Computed values

* Ba4Mg3Zn in P4/mmm: HSE06 (remark: without LO-TO splitting) highest zone-center phonon 155 cm⁻¹
* rhombohedral Al2Mo5 in #166: EAM (force field) (remark: without LO-TO splitting) highest zone-center phonon 276 cm⁻¹
* B1 InN: LDA (remark: without LO-TO splitting) highest zone-center phonon 287 cm⁻¹; vs lab value: InN (F-43m): highest zone-centre phonon 457 cm⁻¹ (film, Raman scattering)
* triclinic AuKO8S2 in #2: MACE-MPA-0 (machine-learned potential) (remark: without LO-TO splitting) highest zone-center phonon 1208 cm⁻¹
* MgTl2Se4 in P-42m: PET-OMat-S (machine-learned potential) (remark: without LO-TO splitting) highest zone-center phonon 275 cm⁻¹
* V6RhPd in Pm-3: PBEsol (remark: without LO-TO splitting) highest zone-center phonon 293 cm⁻¹
* PbHg2Te3 in P-3m1: PBEsol (remark: without LO-TO splitting) highest zone-center phonon 108 cm⁻¹
* ScZr4TiSi4 in P4/m: PBEsol (remark: without LO-TO splitting) highest zone-center phonon 413 cm⁻¹
* Hf2Pd3Au4 in C2/m: PBEsol (remark: without LO-TO splitting) highest zone-center phonon 174 cm⁻¹
* PbFe4As10O22 in P-1: rVV10 (remark: not the ground state; without LO-TO splitting) highest zone-center phonon 725 cm⁻¹
* Li2PbSn in F-43m: PBEsol (remark: without LO-TO splitting) highest zone-center phonon 227 cm⁻¹
* cubic Cs2I6Th in #225: r²SCAN (remark: without LO-TO splitting) highest zone-center phonon 148 cm⁻¹